Simulation summary

TaSiC2 (space group Pmm2) | DFT-LDA | calculated electronic band gap 0.0 eV
monoclinic HfW3Ge2Si6 (space group #8) | GGA-PBEsol | calculated electronic band gap 0.0 eV
orthorhombic Si3CGe2 (space group #44), (001) plane strained biaxially by +4.5%, remaining dimensions unchanged | GGA-PBE | calculated electronic band gap 0.0 eV
CuAu-ordered GaAlN2 (space group P-4m2), +3% biaxial strain in the (110) plane | TASK | calculated electronic band gap 3.8 eV
trigonal EuSnN2 (space group #156) | HSEsol | calculated electronic band gap 0.0 eV
monoclinic W3MoSe3Te5 (space group #6), [010] axis strained uniaxially by +1.6% | PBE+D3(BJ) | calculated electronic band gap 0.0 eV
Ru2NiAg (space group R-3m) | DFT-LDA | calculated electronic band gap 0.0 eV
CdI2-type SnSe2 | r2SCAN+rVV10 | calculated electronic band gap 0.9 eV [experiment: band gap = 0.97 eV (trigonal)]
InGaN2 (space group P3m1), -1% biaxial strain in the (0001) plane | HSE06@PBE | calculated electronic band gap 1.2 eV [experiment: In0.5Ga0.5N (alloy, wurtzite, P63mc): band gap = 1.75 eV (film, 295 K, optical absorption)]
rhombohedral ordered In1.5Ga0.5O3 (space group #155), R32 chemical order, 38% hetero-pairs | HSE06@PBE | calculated electronic band gap 2.7 eV
zinc-blende ScN | HSE | calculated electronic band gap 3.6 eV [experiment: ScN (Fm-3m): band gap = 0.9 eV]
rhombohedral PbSi5N8 (space group #166), +4.5% biaxial strain parallel to (0001) | GFN1-xTB (tight binding) | calculated electronic band gap 0.9 eV
rhombohedral BaTiO3 (space group R3m), +1.6% uniaxial strain along [0001] | r2SCANh | calculated electronic band gap 3.6 eV [experiment: BaTiO3 (P4mm): band gap = 3.2 eV (undoped)]
tetragonal ordered Hf0.5Ti0.5O2 (space group #119) | HSEsol | calculated electronic band gap 3.7 eV [experiment: Hf0.5Ti0.5O2 (orthorhombic, Pbcn): optical gap = 3.42 eV (nanostructure, nanocrystalline sputtered film, allowed indirect transition, optical transmission)]
AgGaSeTe (space group Cm), -0.8% uniaxial strain along [001] | DFT-LDA | calculated electronic band gap 0.0 eV
rhombohedral LaLuAl2O6 (space group #155), (0001) plane strained biaxially by +2.4%, remaining dimensions unchanged | RPBE | calculated electronic band gap 4.9 eV
rhombohedral Mg3ZnSn2O8 (space group #166), [0001] axis strained uniaxially by +0.8% | GGA-PBEsol | calculated electronic band gap 1.2 eV
rhombohedral Al3V2As3 (space group #155), AFM stacking of FM (10-10) layers | GGA-PBEsol | calculated electronic band gap 0.0 eV
orthorhombic ordered Hf0.75Zr0.25N (space group #65) | DFT-LDA | calculated electronic band gap 0.0 eV
orthorhombic FeCoNi2B4 (space group #25) | GGA-PBE | calculated electronic band gap 0.0 eV
InAlPSb (space group P3m1), +2% biaxial strain in the (10-10) plane | PW91 | calculated electronic band gap 0.0 eV
tetragonal ordered Sn0.2Si0.8C (space group #119), under +1.8% shear between [100] and [001] | HSE | calculated electronic band gap 1.9 eV
trigonal ordered MoSe0.5Te1.5 (space group #156) | HSE06@PBE | calculated electronic band gap 1.0 eV
tetragonal KLaTi2O6 (space group #121), [001] axis strained uniaxially by +2% | r²SCAN | calculated electronic band gap 2.5 eV
tetragonal ordered Rb0.5K0.5Cl (space group #123), [100] axis strained uniaxially by +1% | HSE | calculated electronic band gap 6.2 eV
WSSe, 2D slab, biaxial in-plane strain ε = -1% | WC | calculated electronic band gap 1.8 eV
rhombohedral MnZrO3 (space group #161) | GGA-PBEsol (remark: not the ground state) | calculated electronic band gap 1.3 eV
ilmenite-type ZnGeO3 (space group #148) | HSE06@PBE | calculated electronic band gap 3.9 eV
orthorhombic ZrSnO4 (space group #65) | PW91 | calculated electronic band gap 2.2 eV
orthorhombic TiMoRu2Si2 (space group #26), lattice fixed to that of TiMoCo2Si2 | GGA-PBEsol | calculated electronic band gap 0.0 eV
orthorhombic HCoSe2 (space group #63), at a pressure of 10 GPa | r²SCAN | calculated electronic band gap 0.0 eV
LiF, at a pressure of 6 GPa | HSE06@PBE | calculated electronic band gap 12.2 eV [experiment: LiF (NaCl structure, Fm-3m) at ambient pressure: band gap = 13.6 eV]